Computed values

| Compound | Space group | System | experiment | Functional | Volume [Å³/atom] |
|---|---|---|---|---|---|
| AuBa3 | P6322 | - | - | DFT (r2SCAN) | 53.5 |
| RuNiMgB2 | F222 | - | - | DFT (PBE) | 12.6 |
| Mn9Fe4Si3 | P-43m | - | - | DFT (r2SCAN) | 11.8 |
| Ti5Rb2O8N2 | Cm | - | - | r²SCAN+rVV10 | 12.8 |
| PdMnNdGe2 | I-4m2 | - | - | DFT (r2SCAN) | 18.9 |
| double perovskite UYBa2O6 | - | - | - | DFT (r2SCAN) | 16.7 |
| Ga2NiCo | P4/mmm | - | - | DFT (r2SCAN) | 11.8 |
| CoSrN | P42/mmc | - | - | DFT (r2SCAN) | 16.9 |
| W2MoTe6 | P-62m | - | - | r²SCAN+D4 | 28.5 |
| FeYSi | P4/nmm | - | - | DFT (r2SCAN) | 18.3 |
| AlPtSc | P-62m | - | - | DFT (r2SCAN) | 17.5 |
| Hg3AsTe4Cl | P63mc | - | - | r²SCAN+rVV10 | 31.5 |
| Pt3Cs2Te2O12 | C2/m | - | - | DFT (r2SCAN) | 20.4 |
| Sn3Pt13 | Im-3m | - | - | DFT (PBE) | 16.5 |
| CsAsF4 | P-421m | - | CsAsF4 (P21): volume 21.10 Å³/atom (diffraction) | DFT (r2SCAN) | 21.5 |
| BaPbMnO4 | I4mm | - | - | DFT (r2SCAN) | 14.1 |
| WNF3 | Cmc21 | no spin | - | r²SCAN+U+rVV10 | 13.0 |
| SiBN2 | P21/c | - | - | DFT (r2SCAN) | 11.0 |
| BiZnK | P63/mmc | - | - | DFT (PBE) | 35.1 |
| Cr3GeN | Pmc21 | - | Cr3GeN (P-421m): volume 11.59 Å³/atom (diffraction) | DFT (r2SCAN) | 12.5 |
| Tm2PtCu3 | R-3m | - | - | DFT (r2SCAN) | 16.5 |
| ICl3 | P-1 | - | volume 29.24 Å³/atom (123 K, diffraction) | r²SCAN+rVV10 | 29.5 |
| Fe2AgRbO4 | P6322 | - | - | r²SCAN+U | 15.9 |
| CdCu2Y2Te5 | R3m | - | - | DFT (PBE) | 30.0 |
| La5Co19 | R-3m | - | - | DFT (r2SCAN) | 15.2 |
| Zn3Sm | P63/mmc | - | - | DFT (PBE) | 19.6 |
| TeClF5 | Pmn21 | - | - | r²SCAN+D4 | 18.4 |
| Ir4NiGd | P-6m2 | - | - | DFT (r2SCAN) | 16.6 |
| AlZn2CsTe4 | Cmc21 | - | - | DFT (r2SCAN) | 34.0 |
| RbAgBr4 | P21/c | - | - | r²SCAN+rVV10 | 32.1 |
| Tc4Pb3O12 | P4/mmm | - | - | DFT (PBEsol) | 12.5 |
| Li2PtO6H6 | C2 | - | - | r²SCAN+rVV10 | 7.4 |